(110)-oriented Fe5SiB2 surface (I4/mcm), top layer a half-occupied layer of B, then Fe4B2
functional: r²SCAN
work function: 4.78 eV

CoPd7 (I4/mmm), (101) surface, ending in Pd over Pd, Pd, Pd, Pd, Pd and Co
functional: r²SCAN
work function: 4.85 eV

(211)-oriented tetragonal BaNi2P4 surface, top layer NiP, then BaP2
functional: r²SCAN
work function: 3.87 eV

NbNi3 (Pmmn), (100) surface, ending in NbNi3 over NbNi3
functional: r²SCAN
work function: 4.77 eV

La3Si2 (P4/mbm), (110) surface, ending in La over Si
functional: r²SCAN
work function: 2.49 eV

(101)-oriented CuMg4O5 surface (I4/mmm), top layer Cu, then O
functional: r²SCAN
work function: 4.59 eV

(10-12)-oriented BaCuBi surface (P63/mmc), top layer CuBi, then 2 Ba
functional: r²SCAN+rVV10
work function: 3.21 eV

(211)-oriented anti-Th3P4-type Tb4Bi3 surface, top layer Tb, then Bi
functional: r²SCAN+rVV10
work function: 2.59 eV

(101)-oriented YbOs2Si2 surface (I4/mmm), top layer Yb, then Os
functional: r²SCAN
work function: 3.00 eV

Cu7Ag (Fm-3m), (110) surface, ending in 4 Cu over Cu3Ag
functional: r²SCAN
work function: 4.42 eV

Sr2RuIrO6 (R-3), (0001) surface, ending in SrO3 over Ru
functional: r²SCAN
work function: 4.52 eV

(001)-oriented Pd4Se surface (P-421c), top layer Se, then 2 Pd
functional: r²SCAN
work function: 5.12 eV

(10-10)-oriented C40 VSi2 surface, top layer a half-occupied layer of V, then 2 Si
functional: r²SCAN
work function: 3.96 eV
observed: VSi2 (P6422): work function 4.63 eV (photoemission in ultrahigh vacuum)

(110)-oriented Hf4ZrN5 surface (I4/m), top layer ZrN, then HfN
functional: r²SCAN
work function: 2.51 eV

Sc3Rh5B2 (P4/mbm), (100) surface, ending in Sc over Rh
functional: r²SCAN
work function: 4.13 eV

(100)-oriented La2PS surface (P4/mmm), top layer a half-occupied layer of LaS, then LaP
functional: r²SCAN+rVV10
work function: 2.20 eV